| Compound | Symmetry | expt. | Theory | Remark | Result |
|---|---|---|---|---|---|
| 2H-Ag | - | a = 2.93, c = 4.79 Å (diffraction) | r²SCAN | doubtful: the k-mesh, or the interpolation on it, may be too coarse | lattice parameter a 2.886 angstrom; c-axis lattice parameter 4.796 angstrom |
| ferroelectric LiNbO3 | R3c | a = 5.147, c = 13.862 Å (hexagonal), density = 4.644 g/cm³ (single crystal, congruent composition) | PBEsol | - | lattice parameter a 5.133 angstrom; c-axis lattice parameter 13.81 angstrom; crystallographic density D_x 4.673 g/cm³; average distance from each atom to its closest neighbor 1.917 angstrom; average distance from Nb to its 6 nearest neighbors 1.997 angstrom |